DFT-PBEsol gives half-Heusler LiZnAs [F-43m] a softest optical mode frequency at q = 0 (negative if unstable) of 183.2 cm^-1, a κ_l,avg (300 K) of 6.476 W m⁻¹ K⁻¹ and an average lattice thermal conductivity of the isotopically pure crystal at 300 K of 6.637 W m⁻¹ K⁻¹.

DFT-PBEsol predicts that cubic Cs2CdSnCl6 [Fm-3m, no. 225] has a softest optical mode frequency at q = 0 (negative if unstable) of -25.17 cm^-1, a relative permittivity ε_r (electronic contribution, averaged over directions) of 4.085, a polarization-averaged long-wavelength refractive index of 2.021 and a signed birefringence (n_ε − n_ω) of 0.000.

rVV10 predicts that rhombohedral Sn2HfSiO6 [R3, no. 146] (-3% isotropic strain within the (0001) plane) has a softest optical mode frequency at q = 0 (negative if unstable) of 113.0 cm^-1.

DFT-r2SCAN predicts that NbZrMo4 [F-43m] has a softest optical mode frequency at q = 0 (negative if unstable) of 164.6 cm^-1.

DFT-HSE06 gives trigonal Au2Cd3 [P-3m1, no. 164] a softest optical mode frequency at q = 0 (negative if unstable) of 58.52 cm^-1.

DFT-PBEsol gives Hf2Pt2ZnHg [C2/m] (+0.8% biaxial strain in the (001) plane) a softest optical mode frequency at q = 0 (negative if unstable) of 52.66 cm^-1.

DFT-PBEsol gives wurtzite GaN [P63mc, no. 186] ([1-100], [11-20] shear strain component = +4.5%) a softest optical mode frequency at q = 0 (negative if unstable) of 134.1 cm^-1.

As measured, unstrained BaTiO3 (P4mm) has a thermal conductivity of 0.048 W/(cm K), or 4.8 W/(m K) (polycrystal, 300 K), a thermal conductivity of 5.5 W/(m K) (in the basal plane, 300 K, steady state) and a thermal conductivity of 2.6 W/(m K) (single crystal, along c, 295 K, frequency-domain thermoreflectance). DFT-PBEsol predicts that rhombohedral BaTiO3 [R3m] (+1% biaxial strain in the (10-10) plane) has a softest optical mode frequency at q = 0 (negative if unstable) of 146.4 cm^-1, a κ_l,avg (300 K) of 5.628 W m⁻¹ K⁻¹, a lattice thermal conductivity perpendicular to the c axis at 300 K of 5.803 W m⁻¹ K⁻¹, a κ_L,c(300 K) of 5.279 W m⁻¹ K⁻¹ and an average lattice thermal conductivity of the isotopically pure crystal at 300 K of 5.648 W m⁻¹ K⁻¹.

DFT-PBEsol gives ZrReSn2S8 [C2/m] a softest optical mode frequency at q = 0 (negative if unstable) of 12.94 cm^-1.

DFT-r2SCAN predicts that MgZrZn [P4/nmm] (+3.6% biaxial strain in the (001) plane) has a softest optical mode frequency at q = 0 (negative if unstable) of 81.91 cm^-1.

DFT-PBEsol gives orthorhombic Li4AgNI2 [Immm, no. 71] a softest optical mode frequency at q = 0 (negative if unstable) of 54.53 cm^-1, a relative permittivity ε_r (electronic contribution, averaged over directions) of 4.928 and a polarization-averaged long-wavelength refractive index of 2.220.

DFT-PBEsol predicts that Ca4CdTe5 [I4/mmm] has a softest optical mode frequency at q = 0 (negative if unstable) of -25.86 cm^-1.

DFT (LDA) predicts that rhombohedral Sb2Te3 (uniaxial strain ε = -1.6% along [1-100]) has a softest optical mode frequency at q = 0 (negative if unstable) of 52.49 cm^-1.

MACE-MPA-0 (machine-learned potential) predicts that rhombohedral Y2NO [R-3m, no. 166] has a softest optical mode frequency at q = 0 (negative if unstable) of 142.1 cm^-1.

DFT-PBEsol predicts that trigonal Sc6O [P-31m, no. 162] has a softest optical mode frequency at q = 0 (negative if unstable) of 152.7 cm^-1, a ρ_ph(300 K) in the ab plane of 98.78 uOhm cm, a phonon-limited electrical resistivity ρ_c at 300 K of 30.14 uOhm cm, a λ_e-ph of 0.442 and an electronic mean free path ℓ at 300 K of 2.191 nm.

DFT-HSE06 predicts that CsAgC2 [P4/mmm] has a softest optical mode frequency at q = 0 (negative if unstable) of 33.14 cm^-1.